With vdW-DF3-opt1, we obtain for stannite-type SnZnAg2S4 (-1% isotropic strain within the (110) plane) an energy relative to the unstrained cell of 1.784 meV/atom and a mean in-plane stress, positive in tension of -0.995 GPa.
Calculations on orthorhombic AlTaSi (Fdd2) with LDA yield a volume of 15.0 Å³/atom.
With MACE-MPA-0 (machine-learned potential), we obtain for tetragonal Au3Zr (I4/mmm) a bulk modulus of 97 GPa.
Calculations on rock-salt ZnO with vdW-DF3-opt2 yield a volume of 9.9 Å³/atom. As measured, ZnO (P63mc) has a volume of 11.90 Å³/atom (293 K, diffraction).
With GGA-PBEsol, we obtain for tetragonal Li4OI2 (I4/mmm) a shear modulus (Hill average) of 16.94 GPa, a Young's modulus (Hill average) of 41.15 GPa, an elastic constant C11 of 63.79 GPa, an elastic constant C12 of 18.68 GPa and an elastic constant C13 of 15.10 GPa.
Calculations on hexagonal Ni2Lu2Te (P-6m2) with HSE12s yield a calculated band gap of 0.00 eV.
Calculations on orthorhombic WSi5C6 (C222) with HSE yield a volume of 10.9 Å³/atom.
With r²SCAN, we obtain for rhombohedral ScSbS3 (R3c) a density of 3.562 g/cm³, a mean distance to the nearest neighbour of 2.544 Å, a lattice constant a of 6.855 Å, a lattice constant c of 18.07 Å and a mean distance from the Sb site to its 6 nearest neighbours of 2.816 Å.
Calculations on rhombohedral CoLuH6 (R-3m) with LDA yield a bulk modulus of 101 GPa.
Calculations on tetragonal AlBAs2 (P-4m2) with LDA yield a calculated band gap of 0.59 eV.
Calculations on Nb4W (I4/m) (-0.75% biaxial strain in the (001) plane) with GGA-PBEsol yield a density of states within about 0.2 eV of the Fermi level of 1.100 states/eV per atom, an energy relative to the unstrained cell of 1.543 meV/atom and a mean in-plane stress, positive in tension of -2.067 GPa.
Calculations on TiFe4Au (F-43m) with r²SCAN+rVV10 (remark: doubtful) yield a density of states within about 0.4 eV of the Fermi level of 0.682 states/eV per atom, a spin polarisation near the Fermi level of -49.91 % and a largest spin moment on one atom of 2.675 μB.
Calculations on tetragonal SnHgCu2S4 (I-42m) (under uniaxial strain of -0.8% in the [100] direction) with HSE yield a volume of 21.6 Å³/atom.
Calculations on ZrVInC (P-3m1) with r²SCAN yield a density of states within about 0.2 eV of the Fermi level of 0.545 states/eV per atom.
Calculations on trigonal SnSi5 (P3m1) with MACE-MPA-0 (machine-learned potential) yield a bulk modulus of 76 GPa.
Calculations on NiCuZnAl (P4mm) with GGA-PBEsol yield an elastic constant C13 of 139.0 GPa, an elastic constant C33 of 168.6 GPa, an elastic constant C44 of 111.1 GPa, a Drude plasma energy (mean over directions) of 7.535 eV, a Drude plasma energy (in the basal plane) of 7.530 eV and a Drude plasma energy (along c) of 7.544 eV.
Calculations on rhombohedral In2YCsBr6 (R3) with r²SCAN+SOC yield a mean electron mass of 1.29 m_e.
With r²SCAN, we obtain for triclinic Ga4In2NP4As (P1) (-0.5% isotropic strain within the (100) plane) a lowest optical phonon at the zone centre (negative if imaginary) of 68.31 cm⁻¹.
With r²SCAN, we obtain for rhombohedral Hf3Ge3N8 (R-3m) a mean electronic relative permittivity of 7.681 and a long-wavelength refractive index (mean over directions) of 2.772.
Calculations on α-TeO2 (P41212) (-3% isotropic strain within the (110) plane) with HSE06+BSE yield a refractive index at 589 nm with excitons of 2.589. In the lab, unstrained TeO2 (P41212) shows a refractive index of 2.26 (at 633 nm).
With r²SCAN, we obtain for orthorhombic NbLuO4 (Cmc21) a volume of 13.0 Å³/atom.
Calculations on GeS2 (I-42d) (+1.2% biaxial strain in the (110) plane) with HSE yield a lowest optical phonon at the zone centre (negative if imaginary) of 94.18 cm⁻¹.
Calculations on CsCaH2F (P4/mmm) with r²SCAN+D3(BJ)-ATM yield a static permittivity of 8.1.
Calculations on hexagonal Si3P4 (P63/m) with PET-OMat-S (machine-learned potential) yield an energy of formation of 0.07 eV/atom.
Calculations on tetragonal AlHf4P (I422) with SevenNet-0 (machine-learned potential) yield a volume of 18.8 Å³/atom.
Calculations on D03 Mg3Y (Fm-3m) with r²SCAN yield an electron-phonon coupling constant λ of 0.249 and an electrons' mean free path at 300 K of 11.79 nm.
With HISS, we obtain for TiRuFeGe (F-43m) a mean electron mass of 0.50 m_e.
Calculations on Ba2GeO4 (Fddd) with GGA-PBEsol (remark: doubtful) yield a hole mass (harmonic mean over directions) of 2.049 m_e.
With r²SCAN+rVV10, we obtain for orthorhombic NiCoRuW (Pmmm) (+3% isotropic strain within the (001) plane) a net moment of 0.34 μB/atom.
With r²SCAN, we obtain for Sr2Ni4Si3Ge (Amm2) a density of 5.532 g/cm³, a mean distance to the nearest neighbour of 2.481 Å, a lattice constant a of 5.779 Å, a lattice constant b of 5.775 Å, a lattice constant c of 10.20 Å and a mean distance from Si to its 4 nearest neighbours of 2.286 Å.
Calculations on wurtsalt ZrZnN2 (+3% (0001) biaxial strain, out-of-plane dimension fixed) with SCAN yield an energy relative to the unstrained cell of 32.37 meV/atom and a mean in-plane stress, positive in tension of 13.42 GPa.
Calculations on TaIrSi (F-43m) with GGA-PBEsol yield a hole mass (harmonic mean over directions) of 0.685 m_e, a shear modulus (Hill average) of 89.49 GPa, a Young's modulus (Hill average) of 237.4 GPa, an elastic constant C11 of 315.3 GPa and an elastic constant C12 of 184.7 GPa.